Computed values

| Compound | Space group | System | Theory | Remark | Result | experiment |
|---|---|---|---|---|---|---|
| O2Ti | P42/nmc | - | GW (G₀W₀@LDA) | - | calculated band gap 3.9 eV | O2Ti (phase not stated): band gap 2.9 eV |
| AlGaO6Sc2 | Cm | - | LDA | doubtful | harmonic mean of the directional hole effective masses 1.761 m0 | - |
| MoRuSi4 | P4/mmm | - | PBE | - | electronic density of states near the Fermi level (within about 0.2 eV) 0.318 states/eV per atom | - |
| Bi4K6MnNa3 | P63/mmc | - | PBE | - | net spin moment 0.0 μB/atom | - |
| Sc2Se2Te | - | sheet | PBE | without LO-TO splitting | maximum zone-center phonon frequency (no LO-TO splitting) 273 cm⁻¹ | - |
| AsSbSe2Te | P2/m | - | PET-MAD-S 1.6+D3(BJ) (machine-learned potential) | - | B_0 37 GPa | - |
| MoPtS4 | P2/m | - | vdW-DF-cx | - | electronic density of states near the Fermi level (within about 0.2 eV) 0.561 states/eV per atom | - |
| AsBrCuGa | I212121 | uniaxial strain ε = -1.5% along [100] | GLLB-SC | - | calculated lowest direct band-gap energy E_dir 0.851 eV | - |
| SSeW | P-3m1 | uniaxial strain ε = -0.75% along [11-20] | PBE+D3(BJ) | - | ε_s 13 | - |
| Co6Sb5Y3 | Pmmn | - | PBE | - | maximum site-projected spin moment 1.240 μB | - |
| tetragonal KNbO3 | - | uniaxial strain ε = -0.75% along [110] | r2SCAN | - | lowest zone-centre optic mode frequency (negative when imaginary) -98.73 cm⁻¹; average ε_∞ 5.038; n_∞ (orientational average) 2.244 | unstrained KNbO3 (Amm2): electronic permittivity 4.5 (single crystal, at 1060 nm, square of refractive index at 1.06 um), refractive index 2.33 (at 633 nm) |
| AsIn3Sb2 | Imm2 | uniaxial strain ε = +1.5% along [100] | MACE-MPA-0 (machine-learned potential) | - | lowest zone-centre optic mode frequency (negative when imaginary) 46.78 cm⁻¹ | - |
| GeSi2Sn | P-4m2 | biaxially strained by -1% in the (001) plane | PBEsol | - | lowest zone-centre optic mode frequency (negative when imaginary) 66.97 cm⁻¹ | - |
| Ta2InSnS4 | P-6m2 | +1.5% uniaxial strain along [0001] | PET-OMat-S (machine-learned potential) | - | E(ε) − E(0) 1.740 meV per atom; stress along the uniaxial loading direction (positive for tension) 1.648 GPa | - |
| AgInO2 | P4/mmm | - | SevenNet-l3i5 (machine-learned potential) | - | average volume per atom 26 A^3/atom | AgInO2 (R-3m): volume 14.63 Å³/atom (diffraction) |
| Li2MnO2 | Immm | - | r2SCAN | not the ground state; doubtful: the run may have ended in a false, metastable or unconverged electronic or spin state | calculated density 3.424 g/cc; average nearest-neighbor distance 1.947 Å; lattice parameter a 2.809 Å; unit-cell parameter b 3.893 Å; unit-cell edge length c 8.942 Å; ⟨d⟩ from the Mn site to its 4 NNs 1.916 Å | - |
| Co3Ni2Ru | Pmmm | - | LDA | - | net spin moment 0.9 μB/atom | - |
| TaVCo6 | P-6m2 | - | r2SCAN | - | lattice parameter a 5.038 Å; unit-cell edge length c 4.052 Å; calculated density 10.92 g/cc; average nearest-neighbor distance 2.444 Å | - |
| GeMgN4SiSn | Cm | biaxially strained by +1% in the (001) plane | r2SCAN | - | average volume per atom 13 A^3/atom | - |
| Al8N5P3 | P3m1 | - | PBE+D3(BJ) | - | average volume per atom 16 A^3/atom | - |
| B2 AlPt | Pm-3m | (001) in-plane biaxial strain of +1.5%, no out-of-plane cell relaxation | LDA | - | electronic density of states near the Fermi level (within about 0.2 eV) 0.338 states/eV per atom; E(ε) − E(0) 8.177 meV per atom; ⟨σ_∥⟩ (tension positive) 6.070 GPa | - |
| AlC2V | P3m1 | (0001) in-plane biaxial strain of +2%, no out-of-plane cell relaxation | PBE | - | average nearest-neighbor distance 1.968 Å; minimum distance from Al to its nearest neighbors 1.998 Å; d_max from Al to its first coordination shell 2.180 Å | - |
| Ca2LaNaO12Ti4 | P-42m | biaxially strained by +1.6% in the (100) plane | r2SCAN | - | calculated band gap 2.2 eV | - |
| CHf | Fm-3m | lattice parameters set to TaC values | PBEsol | - | average nearest-neighbor distance 2.220 Å; ⟨d⟩ from the Hf site to its 6 NNs 2.220 Å | - |
| Ti5C2N3 | R-3m | - | r2SCAN | - | E_form -1.6 eV atom⁻¹ | - |
| Al2O7Zr2 | C2/m | - | r2SCAN | - | calculated band gap 4.1 eV | - |
| zinc-blende InP | F-43m | -0.75% uniaxial strain along [110] | PET-OMat-S (machine-learned potential) | - | average volume per atom 26 A^3/atom | unstrained InP (F-43m): volume 25.27 Å³/atom (diffraction) |
| MgO2Zn | P3m1 | uniaxial strain ε = -0.75% along [0001] | rigid-ion Morse (force field) | - | E(ε) − E(0) 0.130 meV per atom; stress along the uniaxial loading direction (positive for tension) -0.473 GPa | - |
| CsLiS2 | P3m1 | - | HSE06@PBE | - | calculated band gap 2.0 eV | - |
| Si4TiZr3 | Pm | uniaxial strain ε = -3% along [010] | optB86b-vdW | - | electronic density of states near the Fermi level (within about 0.2 eV) 0.309 states/eV per atom | - |
| cubic CsCdCl3 | Pm-3m | +3% biaxial strain in the (001) plane | PBE+D3 | - | E(ε) − E(0) 10.61 meV per atom; ⟨σ_∥⟩ (tension positive) 1.794 GPa | - |
| LiY3Pd2Cd2 | R-3m | - | PBE | - | E_form -0.3 eV atom⁻¹ | - |